MACE-MPA-0 (machine-learned potential) gives intermetallic FeCoNi (space group Imm2, no. 44) a bulk modulus of 172 GPa. Experiment gives FeCoNi (alloy, Fm-3m) a bulk modulus of 177 GPa (from single-crystal sound velocities).
PBE+D4 predicts that the (010) surface of Au2S3 (space group Fdd2) (10.8 Å film) (remark: doubtful: it includes the strain energy of another functional's geometry) has a surface energy σ of 0.70 J m-2.
DFT-LDA predicts that the (100) surface of In2GaAs3 (space group I-4m2) (6.2 Å film) has an IP of 5.03 eV.
CHGNet 0.3.0 (machine-learned potential) gives α-TiO a volume per atom of 11.0 Å³/atom. Experimentally, it has a volume of 10.80 Å³/atom (diffraction).
GGA-PBE gives ε-TaN (space group P-62m, no. 189) a density of states within about 0.4 eV of the Fermi energy of 0.112 states/eV per atom.
GGA-PBE predicts that a (11-20)-oriented surface of intermetallic RuIrCo (space group P3m1, no. 156) (t_film = 6.6 Å) (remark: doubtful: it includes the strain energy of another functional's geometry) has a surface energy σ of 2.63 J m-2.
GGA-PBE predicts that a (110)-oriented surface of intermetallic RuFe (space group Pm-3m, no. 221) (t_film = 4.2 Å) has a magnetization M of 1.37 μ_B/atom.
GGA-PBEsol predicts that Ga substituting for Si (next to 3 C and 1 Ge) in Si3CGe2 (space group P3m1) (under +2.25% of biaxial strain in the (0001) plane (on the ordered crystal's own axes), 8.33% Ga) has a lattice parameter a of 3.724 Å, a length of lattice vector c of 9.103 Å, a doped-site bond distance d_avg, averaged over the 4 nearest neighbours of 2.400 Å and an atomic volume change ΔΩ/Ω_0 of 0.771 %.